Computed values

Within r2SCAN meta-GGA, monoclinic Mg4SiS6 (space group Cc) is found to have an index of refraction (polarization at polar angle 57° from z, azimuth 180° from x) of 2.035, a n_b of 2.062 and an index of refraction (polarization at polar angle 33° from z, azimuth 0° from x) of 2.067.
hexagonal CaNiO3 (space group P63mc) was studied in r2SCAN and r2SCAN+U, where its n (E ⊥ c) equals 2.194 and its n_c equals 2.868.
Within r2SCAN meta-GGA, C7H3N2NaO6 (space group P3121) is found to have a n (E ⊥ c) of 1.664 and a n_c of 1.692.
Within r2SCAN and r2SCAN+rVV10, W2TeSe3 (space group P3m1) is found to have a n (E ⊥ c) of 3.937 and a n_c of 2.606.
Mg2Zn3SeS4 (space group I-4m2) was studied in r2SCAN meta-GGA, where its n (E ⊥ c) equals 2.205 and its n_c equals 2.173.
Within r2SCAN meta-GGA, Sr2CaP2 (space group Cmc21) is found to have an index of refraction for a-polarized light of 2.522, a n_b of 2.511 and a n_c of 2.541.
Within r2SCAN meta-GGA, orthorhombic NaGe2N3 (space group Cmc21) is found to have an index of refraction for a-polarized light of 2.212, a n_b of 2.123 and a n_c of 2.144.
orthorhombic Ba2YGaS5 (space group Cmc21) was studied in r2SCAN and r2SCAN+rVV10, where its index of refraction for a-polarized light equals 2.328, its n_b equals 2.230 and its n_c equals 2.226.
rhombohedral silver aluminium oxide (AgAlO2) (space group R3m) was studied in r2SCAN meta-GGA, where its n (E ⊥ c) equals 2.212 and its n_c equals 2.349.
Within r2SCAN meta-GGA, Ca4Hf4O11 (space group Pm) is found to have an index of refraction (polarization at polar angle 44° from z, azimuth 0° from x) of 2.228, a n_b of 2.298 and an index of refraction (polarization at polar angle 46° from z, azimuth 180° from x) of 2.309.
triclinic ZnInGaTe3S (space group P1) was studied in r2SCAN meta-GGA, where its index of refraction (polarization at polar angle 46° from z, azimuth 136° from x) equals 2.781, its index of refraction (polarization at polar angle 81° from z, azimuth 37° from x) equals 2.823 and its index of refraction (polarization at polar angle 46° from z, azimuth −62° from x) equals 2.898.
Within r2SCAN meta-GGA, β-cuprous aluminum chloride is found to have an index of refraction for a-polarized light of 1.746, a n_b of 1.711 and a n_c of 1.747.
Within r2SCAN and r2SCAN+rVV10, rhombohedral YInS2 (space group R3m) is found to have a n (E ⊥ c) of 2.764 and a n_c of 2.942.
Within r2SCAN meta-GGA, tetragonal In2TeS2 (space group I41md) is found to have a n (E ⊥ c) of 2.372 and a n_c of 2.311.
orthorhombic Cd2ZnTe2Se (space group Cmc21) was studied in r2SCAN and r2SCAN+rVV10, where its index of refraction for a-polarized light equals 2.692, its n_b equals 2.663 and its n_c equals 2.672.
Within r2SCAN meta-GGA, Zr3O3N2 (space group Cm) is found to have an index of refraction (polarization at polar angle 51° from z, azimuth 0° from x) of 2.270, an index of refraction (polarization at polar angle 39° from z, azimuth 180° from x) of 2.344 and a n_b of 2.353.
Within r2SCAN meta-GGA, rhombohedral Ag3VSe3S (space group R3m) is found to have a n (E ⊥ c) of 2.450 and a n_c of 2.503.
Within r2SCAN meta-GGA, tetragonal BaAg2GeS4 (space group I-42m) is found to have a n (E ⊥ c) of 2.519 and a n_c of 2.302.
orthorhombic MgZnTe2 (space group Pmn21) was studied in r2SCAN meta-GGA, where its index of refraction for a-polarized light equals 2.495, its n_b equals 2.466 and its n_c equals 2.516.
tetragonal BaSrZrS4 (space group I4mm) was studied in r2SCAN meta-GGA, where its n (E ⊥ c) equals 2.582 and its n_c equals 2.455.
Within r2SCAN meta-GGA, hexagonal Pr3WO6(BO3) (space group P63) is found to have a n (E ⊥ c) of 2.031 and a n_c of 2.048.
Within r2SCAN meta-GGA, tetragonal Be2SeS (space group P-4m2) is found to have a n (E ⊥ c) of 2.295 and a n_c of 2.295.
rhombohedral MoTeSe (space group R3m) was studied in r2SCAN and r2SCAN+rVV10, where its n (E ⊥ c) equals 4.226 and its n_c equals 2.812.
Ca4HoO(BO3)3 (space group Cm) was studied in r2SCAN meta-GGA, where its index of refraction (polarization at polar angle 27° from z, azimuth 180° from x) equals 1.716, its n_b equals 1.747 and its index of refraction (polarization at polar angle 63° from z, azimuth 0° from x) equals 1.754.
Within r2SCAN meta-GGA, orthorhombic tungsten dioxydifluoride (WO2F2) (space group Pmc21) is found to have an index of refraction for a-polarized light of 1.383, a n_b of 1.719 and a n_c of 1.744.
Within r2SCAN meta-GGA, tetragonal magnesium gallium sulfide (MgGa2S4) (space group I-4) is found to have a n (E ⊥ c) of 2.179 and a n_c of 2.233.
Within r2SCAN meta-GGA, GeO2 (space group Ama2) is found to have an index of refraction for a-polarized light of 1.615, a n_b of 1.612 and a n_c of 1.606. Experimentally, GeO2 (P3121) has a refractive index of 1.735 (at 589 nm, along c, polarizing microscope). Experimentally, GeO2 (P3221) has a refractive index of 1.695 (single crystal, at 589 nm, in the basal plane, polarizing microscope).
monoclinic magnesium hexafluoroantimonate (MgSb2F12) (space group C2) was studied in r2SCAN meta-GGA, where its index of refraction (polarization at polar angle 9° from z, azimuth 0° from x) equals 1.452, its n_b equals 1.460 and its index of refraction (polarization at polar angle 81° from z, azimuth 180° from x) equals 1.460.
Within r2SCAN meta-GGA, orthorhombic Ca2BiVO6 (space group Cmc21) is found to have an index of refraction for a-polarized light of 1.898, a n_b of 1.922 and a n_c of 2.063.
Within r2SCAN meta-GGA, monoclinic Ba2WO3F4 (space group Cc) is found to have a n_b of 1.680, an index of refraction (polarization at polar angle 53° from z, azimuth 0° from x) of 1.694 and a n_c of 1.815.
Within r2SCAN meta-GGA, orthorhombic SrScPO (space group Pmc21) is found to have an index of refraction for a-polarized light of 2.528, a n_b of 2.215 and a n_c of 2.275.
Within r2SCAN and r2SCAN+rVV10, tetragonal AgIn5Te8 (space group P-42m) is found to have a n (E ⊥ c) of 3.053 and a n_c of 3.066.